Simulation summary

We ran DFT-HSE06 on Ge substituting for S (site 3 of 6) in HP2-SiS2 in P21/c (1 in 24) and found that its calculated widest DOS gap near the Fermi level EF is 2.687 eV and its calculated occupied-unoccupied gap is 2.687 eV.

Experimentally, undoped MgB7 (Imma) has a band gap of 1.9 eV (single crystal, UV-vis spectroscopy). When Te substituting for Mg (12-fold site) in MgB7 in C2/m (1 in 8) is calculated with HISS (remark: doubtful), the calculated widest DOS gap near the Fermi level EF is 0.310 eV and the calculated occupied-unoccupied gap is 0.164 eV.

Measurements on undoped ZnO (phase not stated) find a band gap of 3.25 eV (nominal ZnOx contact layer). When Ru substituting for Zn in rock-salt ZnO in Fm-3m (1 in 27) is calculated with DFT-HSE06, the calculated widest DOS gap near the Fermi level EF is 1.780 eV and the calculated occupied-unoccupied gap is 0.988 eV.

When NbSe2Cl2 in P-1, triclinic is calculated with MS0, the calculated widest DOS gap near the Fermi level EF is 1.329 eV and the calculated occupied-unoccupied gap is 1.329 eV.